First-principles data

HSE06@PBE gives PbSnS2 in R-3m (remark: doubtful: the step to a band edge, which was taken from another method's bands, may not hold here) a computed E_g of 0.0 eV. Experimentally, PbSnS2 (Pnma) has an optical gap of 1.05 eV.
GW (G0W0 from PBE) predicts that 3C-silicon carbide in F-43m (-1.2% biaxial strain in the (001) plane) has a computed E_g of 2.1 eV. In the lab, unstrained SiC (3C, F-43m) shows a band gap of 2.36 eV (approximate).
PBE predicts that α′-Ag3In has a computed E_g of 0.0 eV.
GW (G0W0 from PBE) gives CuAu-ordered Ga2PAs in P-4m2 a computed E_g of 1.6 eV. In the lab, Ga2PAs (alloy, F-43m) shows a band gap of 2.0 eV (300 K).
GW (G0W0 from PBE) predicts that InAlO3 in R3m (+2.4% biaxial strain in the (0001) plane) has a computed E_g of 3.6 eV.
HSE06@PBE predicts that sphalerite (zinc sulfide) (+4.5% shear strain between [001] and [110]) has a computed E_g of 3.3 eV. Experimentally, unstrained ZnS (sphalerite, F-43m) has a band gap of 3.6 eV (at Γ).
LAK gives calcite calcium carbonate in R-3c a computed E_g of 5.8 eV.
HSE06@PBE gives hexagonal lanthanum oxysulfide a computed E_g of 4.4 eV.
HSE06@PBE gives CsRb2I3 in P-3m1 a computed E_g of 4.6 eV.
PBEsol predicts that rocksalt cesium bromide in Fm-3m has a computed E_g of 4.3 eV. As measured, CsBr (Pm-3m) has a band gap of 7.3 eV.
r²SCAN predicts that platinum monogermanide (PtGe) in P63/mmc (on the lattice of PtSn) has a computed E_g of 0.0 eV. Experimentally, unstrained PtGe (phase not stated) has a band gap of 0 eV (a metal, no gap).
HSE06@PBE predicts that wurtzite zinc oxide (+2% uniaxial strain along [0001], other dimensions held) has a computed E_g of 2.5 eV. Measurements on unstrained ZnO (adamantine, P63mc) find a band gap of 3.3 eV (300 K).
HSE06@PBE predicts that KYS2 in R-3m (+1.5% biaxial strain in the (0001) plane, other dimensions held) has a computed E_g of 3.5 eV. Measurements on KYS2 (R-3m) find a band gap of 4.01 eV (doped, band edge in photoluminescence excitation).
HSE06@PBE gives vacancy-ordered double perovskite cesium hexachlorostannate (at 4.5 GPa) a computed E_g of 3.6 eV. Experiment gives Cs2SnCl6 (vacancy-ordered double perovskite, Fm-3m) at ambient pressure a band gap of 3.9 eV.
rVV10 predicts that lithium azide (LiN3) in R-3m has a computed E_g of 3.6 eV.
GLLB-SC predicts that zincblende aluminum arsenide in F-43m (+1% uniaxial strain along [111]) has a computed E_g of 2.5 eV. When unstrained AlAs (F-43m) is measured, the band gap is 2.16 eV.
GW (G0W0 from PBE) predicts that MgZnO2 in P4/mmm (+2.4% biaxial strain in the (110) plane) has a computed E_g of 3.1 eV. Experimentally, Mg0.5Zn0.5O (alloy) has a band gap of 4.5 eV (film).
PBE predicts that ScRh3B in Pm-3m has a computed E_g of 0.0 eV.
HSE06@PBE gives CaBe2P2 in P-3m1 a computed E_g of 1.5 eV.
HSE06@PBE predicts that beta-cristobalite silica in I-42d (at 4 GPa) has a computed E_g of 8.2 eV. Experimentally, SiO2 (quartz, P3121) at ambient pressure has a band gap of 9.3 eV (single crystal, 298 K, indirect).
HSE06 predicts that TiSiC2 in P3m1 (-2% uniaxial strain along [0001]) has a computed E_g of 1.8 eV.
LDA predicts that beta-lithium antimonide (+0.8% biaxial strain in the (001) plane) has a computed E_g of 0.7 eV. As measured, unstrained Li3Sb (β, Fm-3m) has a band gap of 1.25 eV.
PBEsol gives bcc tantalum (-0.5% biaxial strain in the (001) plane) a computed E_g of 0.0 eV. Experimentally, unstrained Ta (Im-3m) has a band gap of 0 eV (a metal, no gap).
PBE predicts that NbTi3N4 in P4/mmm has a computed E_g of 0.0 eV.
LDA gives Ge2SiC in P-4m2 a computed E_g of 0.0 eV.
GW (G0W0 from PBE) gives rocksalt lithium chloride a computed E_g of 9.3 eV. In the lab, LiCl (Fm-3m) shows a band gap of 9.4 eV (rock salt, mostly low-temperature values).
GLLB-SC predicts that In2AlN3 in P-3m1 (+2.4% uniaxial strain along [0001]) has a computed E_g of 1.8 eV.
WC gives B1 strontium telluride a computed E_g of 1.6 eV. In the lab, it shows a smallest direct gap of 3.6 eV (optical spectroscopy).
GLLB-SC predicts that AlBP2 in P-4m2 (+2% uniaxial strain along [100], other dimensions held) has a computed E_g of 1.1 eV.
HSE06@PBE predicts that Sr3CaO4 in Pm-3m has a computed E_g of 5.1 eV.
PBEsol gives BaCaS2 in P4/mmm a computed E_g of 2.0 eV.
PBE gives RuVN2 in P-6m2 a computed E_g of 0.0 eV.